First-principles data

r²SCAN+rVV10 gives ordered Rb0.5Li0.5Br (Cmcm) a computed band-gap energy of 4.98 eV.
r²SCAN+rVV10 gives Al2Si3O8(OH)2·H2O (P1) a computed band-gap energy of 5.81 eV.
r²SCAN+rVV10 gives RbTi2OTe2 (P4/mmm) (no spin) a computed band-gap energy of 0.00 eV.
HSE06 gives AgScSe2 (C2) a computed band-gap energy of 1.61 eV.
r²SCAN+rVV10 gives Nb3VS6 (P6322) a computed band-gap energy of 0.00 eV.
HSE06 gives Ba2YGaTe5 (Cmc21) a computed band-gap energy of 1.09 eV. As measured, it has a band gap of 1.08 eV (powder, diffuse reflectance).
r2SCAN gives K2Be2MnS4 (I222) a computed band-gap energy of 2.55 eV.
G0W0 with spin-orbit coupling predicts that TlBiF4 (R-3m) has a computed band-gap energy of 5.92 eV.
HSE06 predicts that Cs4PdPb4 (C2/c) has a computed band-gap energy of 0.93 eV.
r²SCAN+U predicts that LiCrF5 (P21/c) has a computed band-gap energy of 1.10 eV.
HSE06 gives NaLiGeS3 (Cc) a computed band-gap energy of 3.83 eV.
PBE gives barium monoferrite (BaFe2O4) (Ama2) a computed band-gap energy of 1.68 eV.